{"compound": "triclinic H3BOF4", "space_group": "P-1", "system": "at 4.5 GPa", "method": "HSE06+D3(BJ)", "frequency of the lowest Γ-point optical mode (negative values denote imaginary frequencies) [1/cm]": 97.00}
{"compound": "orthorhombic InOCl", "space_group": "Pmmn", "method": "AFQMC", "energy of cohesion [eV/atom]": 3.888}
{"compound": "tetragonal MnFe2Co3", "space_group": "P4/mmm", "system": "+1.2% biaxial strain in the (110) plane", "method": "HSE06", "density of states N(E) averaged over approximately EF ± 0.2 eV [states/eV per atom]": 0.250, "DOS spin polarization near EF [%]": -18.95, "highest spin moment of any atom [Bohr magnetons]": 3.718, "E_strain [meV/atom]": 3.642, "mean in-plane stress (negative in compression) [GPa]": 3.929}
{"compound": "orthorhombic Zr3PdPt2Zn3In3", "space_group": "Imm2", "system": "at 20 GPa", "method": "PET-OMAD-S (machine-learned potential)", "frequency of the lowest Γ-point optical mode (negative values denote imaginary frequencies) [1/cm]": 19.90}
{"compound": "trigonal GaAl2N3", "space_group": "P-3m1", "system": "+2% uniaxial strain along [11-20], other dimensions held", "method": "B1WC", "calculated minimum direct band gap [eV]": 5.240, "expt.": "GaAl2N3 (alloy, P63mc): band gap = 4.87 eV (film, optical transmittance and reflectance)"}
{"compound": "cubic CuY3N", "space_group": "Pm-3m", "method": "PET-MAD-S 1.6 (machine-learned potential)", "frequency of the lowest Γ-point optical mode (negative values denote imaginary frequencies) [1/cm]": 49.20}
{"compound": "tetragonal Ta2VNi", "space_group": "P4/mmm", "method": "PBEsol", "bulk modulus B0 [GPa]": 216}
{"compound": "tetragonal V2Ru3Zn", "space_group": "P4/mmm", "method": "r2SCAN", "ρλ figure of merit for c-axis transport [10⁻¹⁶ Ω m²]": 184.1}
{"compound": "BaCu2SiS4", "space_group": "I-42m", "method": "r2SCAN", "electron effective mass [m₀]": 0.28}
{"compound": "monoclinic NaLiZnSe2", "space_group": "Cm", "method": "PET-OMAD-S+D3(BJ) (machine-learned potential)", "mean atomic volume [Å3/atom]": 19.4}
{"compound": "Mg2Sc2N2SO", "space_group": "I4/mmm", "method": "HSE06", "remark": "doubtful: the cell and its end members may not have kept one structure", "energy of mixing ΔE_mix (reference states: MgScNO and MgScNS, both in space group P4/mmm) [meV/atom]": 53.21}
{"compound": "monoclinic Sr6SbAs2Br3", "space_group": "C2/m", "method": "r2SCAN", "density [g/cm³]": 4.152, "mean nearest-neighbor separation [Å]": 3.146, "lattice constant a [Å]": 8.029, "b [Å]": 13.91, "unit-cell edge length c [Å]": 7.890, "β angle of the conventional unit cell [degrees]": 109.8}
{"compound": "tetragonal Ca3ZnSn2", "space_group": "P4/mmm", "method": "SevenNet-l3i5 (machine-learned potential)", "mean atomic volume [Å3/atom]": 27.4}
{"compound": "CsCl-type ScIr", "method": "PET-OMAD-S (machine-learned potential)", "Voigt–Reuss–Hill shear modulus [GPa]": 64.04, "Young's modulus (Voigt–Reuss–Hill average) [GPa]": 170.0, "stiffness matrix element C11 [GPa]": 218.1, "stiffness matrix element C12 [GPa]": 137.0, "stiffness matrix element C44 [GPa]": 86.99, "νH": 0.327}
{"compound": "L12 Mn3Ge", "space_group": "Pm-3m", "system": "+2% biaxial strain in the (001) plane, other dimensions held", "method": "mBEEF", "remark": "doubtful: the cells may be in different spin or electronic states, so their differences needn't come from the stated change", "net spin moment [μ_B/atom]": 2.17, "expt.": "unstrained Mn3Ge (D0_22, I4/mmm): saturation moment per atom = 0.23 μB (298 K, composition Mn3.4Ge)"}
{"compound": "orthorhombic Ta2NbN3", "space_group": "Amm2", "method": "PBEsol", "E_form [eV/atom]": -1.33}
{"compound": "rhombohedral Al3B2As4Sb", "space_group": "R3m", "method": "MACE-MPA-0 (machine-learned potential)", "mean atomic volume [Å3/atom]": 20.6}
{"compound": "rhombohedral CdGaAsO", "space_group": "R3m", "method": "HSE06", "remark": "without LO-TO splitting", "ω_max(Γ) [1/cm]": 536}
{"compound": "trigonal Zn8SSe7", "space_group": "P3m1", "method": "PET-OMAD-S (machine-learned potential)", "E_form [eV/atom]": -0.68}
{"compound": "trigonal MgZn3O4", "space_group": "P3m1", "system": "+1.5% uniaxial strain along [0001]", "method": "PBE0", "calculated energy band gap [eV]": 3.58, "expt.": "Mg0.25Zn0.75O (alloy, wurtzite, P63mc): band gap = 3.8 eV (film, 300 K, optical absorption)"}
{"compound": "W6IrNi", "space_group": "Pm-3", "method": "LDA", "E_form [eV/atom]": 0.06}
{"compound": "hexagonal ScPdAg", "space_group": "P63/mmc", "method": "SevenNet-0 (machine-learned potential)", "mean atomic volume [Å3/atom]": 18.0}
{"compound": "rhombohedral BeZnTe2", "space_group": "R3m", "method": "PBEsol on HSE06 bands+SOC", "electron mobility averaged over all directions at room temperature [cm²/Vs]": 201.0, "electron mobility in the ab plane at room temperature [cm²/Vs]": 163.8, "electron mobility μe in the c direction at room temperature [cm²/Vs]": 275.4, "average electron mobility μe parallel to the strain plane at room temperature [cm²/Vs]": 163.8, "out-of-plane component of the electron mobility μn under in-plane strain (300 K) [cm²/Vs]": 275.4, "isotropically averaged hole mobility (T = 300 K) [cm²/Vs]": 297.5}
{"compound": "trigonal Pt2AgGa2", "space_group": "P-3m1", "method": "SCAN", "remark": "doubtful: it includes the strain energy of another functional's geometry", "E_form [eV/atom]": -0.47}
{"compound": "hexagonal Ti4SeS", "space_group": "P-6m2", "method": "PET-MAD-S 1.6 (machine-learned potential)", "E_form [eV/atom]": -1.01}
{"compound": "Cu2NiSiO4", "space_group": "P2/m", "system": "+1.6% uniaxial strain along [001], other dimensions held", "method": "PBEsol", "frequency of the lowest Γ-point optical mode (negative values denote imaginary frequencies) [1/cm]": 85.01}
{"compound": "tetragonal SbTe", "space_group": "I4/mmm", "method": "rVV10", "frequency of the lowest Γ-point optical mode (negative values denote imaginary frequencies) [1/cm]": 57.18}
{"compound": "Ti4IrPt3Ge4", "space_group": "P-43m", "method": "r2SCAN", "density [g/cm³]": 9.944, "mean nearest-neighbor separation [Å]": 2.558, "lattice constant a [Å]": 5.947, "average bond length from Pt to its 8 closest atoms [Å]": 2.583, "average bond length from Ir to its 8 closest atoms [Å]": 2.550}
{"compound": "tetragonal YHf2Rh3", "space_group": "P4/mmm", "method": "HSEsol", "bulk modulus B0 [GPa]": 161}
{"compound": "rhombohedral LuCuSe2", "space_group": "R-3m", "method": "HSE06", "calculated energy band gap [eV]": 2.63}
{"compound": "trigonal CsTiO6Br", "space_group": "P312", "system": "on the lattice of CsTiO6I", "method": "LDA", "remark": "doubtful", "one-third of the trace of the high-frequency dielectric tensor": 4.265, "directionally averaged long-wavelength refractive index": 2.065}
{"compound": "tetragonal CoNiTe2O2", "space_group": "P4mm", "system": "+1.2% biaxial strain in the (001) plane", "method": "r2SCAN", "net spin moment [μ_B/atom]": 0.57}